Computed values

Be₂(NH₃)B₂N₂F₄ (P3) / r2SCAN+rVV10 / E_form -2.02 eV per atom
Hf₂Os₃IrZn₂ (Pn3̄m) / DFT-r2SCAN / net magnetization 0.00 μB/atom
ReCuAl2 (I-4m2) / r2SCAN, with independent particles / k_film(365 nm) 2.68 / refractive index n of the film at 365 nm 3.43
LiIr₂Sn₃ (P6₃/mmc) / DFT-r2SCAN / net magnetization 0.00 μB/atom
Hg₄Sb₂ONF₁₂ (F4̄3m) / r2SCAN+rVV10 / net magnetization 0.00 μB/atom
α-titanium nitride bromide (Pmmn), temperature: 300, bands: hse06, carriers: electrons, doping: 19 / phonons at Γ and the response to a field (r2SCAN+rVV10) / relative permittivity ε_r (static, AMSET input) 37.0 / effective POP energy 66 meV
Ni₂InO₄(100) slab (Fd3̄m) / DFT-r2SCAN / E_surf 1.26 J/m2
Pd₅Au₂O₈(101) slab (P4₁2₁2) / DFT-PBEsol / work function Φ 5.80 eV
Ba₄Ta₆O₁₉ (I23) / DFT-r2SCAN / E_form -3.25 eV per atom
LiAlAs₂ (Pca2₁) / r2SCANh / computed band-gap energy 1.37 eV
SmInS₃ (P2₁/m) / HSE06+D3 / E_form -1.59 eV per atom
YNb₃O₆ (P6₃22), temperature: 300 / DFT-r2SCAN / maximum directional lattice thermal conductivity at 300 K from the Boltzmann transport equation with r2SCAN 34.67 W m-1 K-1 / mean κ_lat at 300 K with no phonon–isotope scattering (r2SCAN phonon BTE) 27.06 W m-1 K-1 / relative weight of four-phonon processes in the scattering of heat-conducting phonons at 300 K (r2SCAN Boltzmann transport) 3.2 % / phonon mean free path at 50% cumulative lattice thermal conductivity at 300 K (BTE, r2SCAN) 49.3 nm / lattice thermal conductivity κ_a at 300 K from r2SCAN BTE calculations 34.67 W m-1 K-1 / b-axis lattice thermal conductivity at 300 K from the Boltzmann transport equation with r2SCAN 34.67 W m-1 K-1
breyite (calcium metasilicate) (P1̄) / DFT-r2SCAN / E_form -3.26 eV per atom; vs lab value: formation enthalpy -1635 kJ/mol (298 K, Kubaschewski's thermochemical tables)
ScTi₂N₃ (I4/mmm) / DFT-r2SCAN / atomic volume 10.1 Å^3/atom
RbHg₃Cd₃GeAs₃S₁₂ (R3) / r2SCAN+rVV10 / formation energy with respect to competing phases 38 meV per atom
TaSi₂P₄ (R3m) / r2SCAN+D4 / net magnetization 0.00 μB/atom